## Pb2MoO5 [C2/m]
HSE06 results
average volume per atom: 18.1 Å³/atom
lab value: volume 17.19 Å³/atom (293 K, diffraction)

## La3Mg7Ir4 [C2/m, monoclinic]
r2SCAN results
average volume per atom: 21.6 Å³/atom

## Sb2I2F11 [C2, monoclinic]
r²SCAN+rVV10 results
average volume per atom: 17.2 Å³/atom

## α-GeSe [Pnma]
vdW-DF3-opt2 results
average volume per atom: 23.2 Å³/atom
lab value: volume 22.57 Å³/atom (diffraction)

## Na4Ge2Te5 [P-1, triclinic]
r2SCAN results
average volume per atom: 31.3 Å³/atom
lab value: volume 31.18 Å³/atom (diffraction)

## MgRh2P [Pnma]
r2SCAN results
average volume per atom: 14.3 Å³/atom

## delta-AuSn [P63/mmc]
LDA results
average volume per atom: 21.9 Å³/atom
lab value: volume 22.35 Å³/atom (diffraction)

## Ta4CoC2 [Cmcm, orthorhombic]
r2SCAN results
average volume per atom: 13.2 Å³/atom

## K6Si10O23 [Amm2, orthorhombic]
r2SCAN results
average volume per atom: 15.1 Å³/atom

## Cs2Cd2S3 [C2/m, monoclinic]
r²SCAN+rVV10 results
average volume per atom: 30.9 Å³/atom

## Zr8Al [I4/mmm]
r2SCAN results
average volume per atom: 22.4 Å³/atom

## orthorhombic perovskite MgGeO3
r2SCAN results
average volume per atom: 9.2 Å³/atom
lab value: MgGeO3 (C2/c): volume 10.88 Å³/atom (293 K, diffraction)